Calculated properties

Formula, Space group, Case, experiment, Theory, Remark, Result
CuAg4Sn, "C2/m, no. 12", -, -, GGA-PBEsol, -, density of states within about 0.2 eV of the Fermi level 0.269 states/eV per atom; shear modulus (Hill average) 19.99 GPa; Young's modulus (Hill average) 56.53 GPa; Poisson's ratio (Hill average) 0.414; longitudinal speed of sound in a polycrystal 3.669 km/s; transverse speed of sound in a polycrystal 1.406 km/s
YGaCO, "R-3m, no. 166", cell parameters taken from YAlCO, -, HSE06, -, lowest optical phonon at the zone centre (negative if imaginary) 94.42 cm⁻¹
ZnCrF6, R-3, -2.4% uniaxial strain along [0001], -, HSE06, without LO-TO splitting, top optical phonon 674 cm⁻¹
Zn3CdP8, "P1, no. 1", -, -, SevenNet-0 (machine-learned potential), -, bulk modulus 48 GPa
Ga3Te2, "C2/m, no. 12", -, -, r²SCAN, -, density of states within about 0.4 eV of the Fermi level 0.300 states/eV per atom; highest zone-centre vibration of the computed cell 143.6 cm⁻¹
CaFeS2O8, C2/m, -, -, HSE06, -, lowest optical phonon at the zone centre (negative if imaginary) 49.89 cm⁻¹
TaNb2WP4, "Pmm2, no. 25", -, -, LDA (VWN), -, density of states within about 0.2 eV of the Fermi level 0.417 states/eV per atom
Bi4SOSe2Cl4, "Cm, no. 8", under uniaxial strain of +3% in the [001] direction, -, LDA, -, volume 25.4 Å³ per atom
Mg4CdS5, "I-4m2, no. 119", -, -, GGA-PBEsol, -, elastic Debye temperature 305.5 K
V2CuSi, "P4/mmm, no. 123", cell parameters taken from V2CuAl, -, LDA, doubtful, mean Fermi velocity 3.766 10⁵ m/s
Hg2SnSiSb4, "I-4, no. 82", -, -, GGA-PBEsol, without LO-TO splitting, top optical phonon 311 cm⁻¹
Cu2Ga2Se3S, "C2, no. 5", -, "CuGaS0.5Se1.5 (alloy, I-42d): band gap 1.87 eV (experimental value quoted from Samanta)", HSE06, -, computed band gap 1.55 eV
Mg2CoZnCu2, "C2/m, no. 12", -, -, HSE06, -, energy of formation 0.06 eV per atom
VNIBr3, "P-1, no. 2", -, -, PET-MAD-S 1.6+D3(BJ) (machine-learned potential), -, lowest optical phonon at the zone centre (negative if imaginary) 42.26 cm⁻¹
Nb2Co, I4/mcm, -, -, r²SCAN, -, resistivity at 300 K 46.2 μΩ cm
CeHCl2, "P6_3/mmc, no. 194", -, -, TM, -, density of states within about 0.2 eV of the Fermi level 1.482 states/eV per atom; spin polarisation near the Fermi level 100 %; largest spin moment on one atom 0.967 μB
RuNiGaMg, "Pmmm, no. 47", -, -, r²SCAN+rVV10, -, density of states within about 0.2 eV of the Fermi level 0.401 states/eV per atom; mean Fermi velocity 4.959 10⁵ m/s
C, R-3m, +1.2% uniaxial strain along [0001], "unstrained C (Fd-3m): volume 5.67 Å³/atom (323 K, diffraction)", vdW-DF-C09, -, volume 8.8 Å³ per atom
CoBiTe, Pmn21, -, -, GGA-PBEsol, without LO-TO splitting, top optical phonon 241 cm⁻¹
Mg2Sc3Cu, P4/mmm, -, -, MACE-MPA-0 (machine-learned potential), without LO-TO splitting, top optical phonon 230 cm⁻¹
AlAu2Cu9, "P-3m1, no. 164", -, -, MS-B86bl, -, volume 12.7 Å³ per atom
HgCdSe2, "R3m, no. 160", -, -, HSE06, -, computed smallest direct gap 0.449 eV
MgPt2Si, "I4/mmm, no. 139", cell parameters taken from MgPt2Ga, -, SCAN+rVV10, -, density of states within about 0.2 eV of the Fermi level 0.570 states/eV per atom; mean Fermi velocity 4.579 10⁵ m/s
ScAl2GaN4, Pmm2, -, -, GGA-PBEsol, -, volume 11.6 Å³ per atom
Mg4N2Se, "Cmcm, no. 63", -, -, r²SCAN, -, volume 14.0 Å³ per atom
Hf2TiSnS4Se4, "C2/m, no. 12", -, -, HSE06+D3(BJ), -, energy of formation -1.26 eV per atom
chalcopyrite MgSiAs2, I-42d, -, -, HSE06, -, volume 23.4 Å³ per atom
NaAgCdSiTe4, I-4, -, -, GGA-PBEsol, -, lowest optical phonon at the zone centre (negative if imaginary) 10.20 cm⁻¹
Ga2Al2BN5, "Imm2, no. 44", -, -, GGA-PBEsol, -, bulk modulus 218 GPa
Mg5ZnTe6, "P-31m, no. 162", -, -, LDA, -, energy of mixing from MgTe and ZnTe in the P63/mmc structure 16.65 meV/atom
MgAl2O4 spinel, -, under uniaxial strain of +2% in the [110] direction, -, HISS, -, computed band gap 8.19 eV
Sn6SiO8, "F-43m, no. 216", -, -, LDA, -, Poisson's ratio (Hill average) 0.316; longitudinal speed of sound in a polycrystal 3.772 km/s; transverse speed of sound in a polycrystal 1.955 km/s; elastic Debye temperature 250.5 K